SrZnBi2 [I4/mmm]; GGA-PBEsol; bulk modulus K 37 GPa
Sr8Mn3N8 [C2/m]; r²SCAN; E_f -0.8 eV atom⁻¹
HfWO4 [P2/c], (22-1) surface; r²SCAN (remark: perhaps lowered by a distortion); γ_surf 0.8 J m-2
(1 0 1) AlPrRh surface [Pnma, #62]; r²SCAN; γ_surf 1.1 J m-2
F48FeIn8P7 [P1, #1]; r²SCAN (remark: the magnetic order is undecided); highest magnetic moment on any atom 3.89 μ_B; saturation magnetization 0.06 T; ferromagnetic stabilization energy relative to the lowest competing magnetic order 0.0 meV per magnetic atom
B2Mg3Rh4 [P2/m, #10]; r²SCAN; magnetic moment 0.0 Bohr magnetons per atom
HfN5Zr5 [C2/m, #12], copper dissolved at low concentration; r²SCAN; E_sol(Cu) 2.07 eV; heat of solution of copper at its solubility limit 2.47 eV; lattice volume change per dissolved copper atom 12.5 Å³; change in heat of solution ΔH_sol on going from the elemental reference to saturation 0.41 eV
C3GaTi2Zr2 [P63/mmc, #194], compare: mixture; PBEsol against the same mixture relaxed again; ΔE vs. competing-phase mixture (PBEsol) 43 meV per atom
Nb3W5 [R-3m, #166]; r²SCAN; E_f -0.1 eV atom⁻¹
(1 0 0) N8ScZr6 surface [Fm-3m, #225]; the study of adsorption in HSE06+D4 (starting from r2SCAN's structures); adsorption energy of hydrogen from HSE06 with the D4 dispersion correction -0.89 eV
Bi3O7Sb [P-1, #2]; HSE; calculated min. direct gap 3.61 eV; calculated band gap with SOC 3.27 eV [experiment: band gap = 2.71 eV (powder, UV-vis diffuse reflectance)]
Sc3ZnN [Pm-3m], neutral N vacancy; r²SCAN; M_tot(with vacancy) − M_tot(pristine) 0.00 μ_B
Na2BeSiO4 [P21/c]; r²SCAN; magnetic moment 0.0 Bohr magnetons per atom
(1 2 0) P4Se4 surface [P21/c, #14]; r2SCAN+rVV10; γ_surf 0.2 J m-2
PdSnY [Pnma, #62]; r2SCAN+rVV10; G 44 GPa; Young modulus 116 GPa
(1 1 1) Cu3OTi3 surface [Fd-3m, #227]; r²SCAN; E_ads of CO (r2SCAN) -2.452 eV